{"formula": "Co2PtPd", "sg": "P4/mmm", "case": "FM spin arrangement", "xc": "DFT (r2SCAN)", "density of states within about 0.4 eV of the Fermi level [states/eV per atom]": 0.854, "spin polarisation near the Fermi level [%]": -66.08, "largest spin moment on one atom [μB]": 2.162}
{"formula": "Pt6Pd5Si", "sg": "Cmmm", "xc": "DFT (PBEsol)", "density of states within about 0.4 eV of the Fermi level [states/eV per atom]": 1.094}
{"formula": "Ta3Nb4Co6", "sg": "R-3m", "xc": "r2SCAN-L", "density of states within about 0.4 eV of the Fermi level [states/eV per atom]": 1.039}
{"formula": "BaBiO3", "sg": "Pm-3m", "xc": "DFT (PBEsol)", "remark": "doubtful: the cells may differ in a second way, such as a distortion that only some of them made, so their differences needn't come from the stated change", "density of states within about 0.4 eV of the Fermi level [states/eV per atom]": 0.150}
{"formula": "Ti2NbSn", "sg": "P4_2/mmc", "xc": "hybrid DFT (HSE06)", "density of states within about 0.4 eV of the Fermi level [states/eV per atom]": 0.642, "spin polarisation near the Fermi level [%]": -12.27, "largest spin moment on one atom [μB]": 0.940}
{"formula": "Y4Ir7Ge6", "sg": "Im-3m", "xc": "DFT-LDA", "density of states within about 0.4 eV of the Fermi level [states/eV per atom]": 0.390}
{"formula": "TaNb2Ni2Al7", "sg": "Cm", "case": "[010] axis strained uniaxially by -3%", "xc": "DFT (r2SCAN)", "density of states within about 0.4 eV of the Fermi level [states/eV per atom]": 0.557, "energy relative to the unstrained cell [meV/atom]": 12.43, "uniaxial stress, positive in tension [GPa]": -9.198}
{"formula": "Y2Ni6AlTl3", "sg": "C2/m", "case": "+1% (100) biaxial strain", "xc": "MS0", "density of states within about 0.4 eV of the Fermi level [states/eV per atom]": 0.824}
{"formula": "Sb3Ga3N5As", "sg": "P3m1", "case": "at 3 GPa", "xc": "HSE06+D3(BJ)", "density of states within about 0.4 eV of the Fermi level [states/eV per atom]": 0.166}
{"formula": "Nb5WC3N3", "sg": "P3m1", "xc": "BLYP", "density of states within about 0.4 eV of the Fermi level [states/eV per atom]": 0.389}
{"formula": "TaMoSi2C4", "sg": "P3m1", "xc": "DFT (PBEsol)", "density of states within about 0.4 eV of the Fermi level [states/eV per atom]": 0.415}
{"formula": "VHf3S4Te4", "sg": "P3m1", "case": "+2.4% shear deformation between [11-20] and [0001]", "xc": "hybrid DFT (HSE06)", "density of states within about 0.4 eV of the Fermi level [states/eV per atom]": 0.172, "spin polarisation near the Fermi level [%]": 19.30, "largest spin moment on one atom [μB]": 1.945}
{"formula": "AlB2-type MnB2", "sg": "P6/mmm", "xc": "DFT (r2SCAN)", "density of states within about 0.4 eV of the Fermi level [states/eV per atom]": 0.144, "largest spin moment on one atom [μB]": 2.993, "lab value": "ordered moment 2.6 μB (for Mn, by neutron diffraction)"}
{"formula": "ordered Hf0.5Zr0.5V2", "sg": "Cm", "xc": "hybrid DFT (HSE06)", "density of states within about 0.4 eV of the Fermi level [states/eV per atom]": 0.922}
{"formula": "Ti3MoMn4", "sg": "Fmmm", "xc": "DFT (r2SCAN)", "density of states within about 0.4 eV of the Fermi level [states/eV per atom]": 0.642, "spin polarisation near the Fermi level [%]": -53.66, "largest spin moment on one atom [μB]": 0.824}
{"formula": "Ti2TaMoC3", "sg": "P-1", "case": "ordering with P-1 symmetry, 80% of pairs unlike", "xc": "DFT (r2SCAN)", "density of states within about 0.4 eV of the Fermi level [states/eV per atom]": 0.416}